wolframite-type MoMgO4 (#13), (001) face, slab thickness = 7.3 Å
functional: HISS
computed smallest valence-to-conduction band gap at the same k-point: 4.839 eV
expt.: bulk MoMgO4 (C2/m): band gap 4.97 eV (single crystal, optical absorption edge)

Hg2CdTe3 (#119), (100) face, slab thickness = 6.9 Å
functional: DFT (PBEsol)
computed smallest valence-to-conduction band gap at the same k-point: 0.944 eV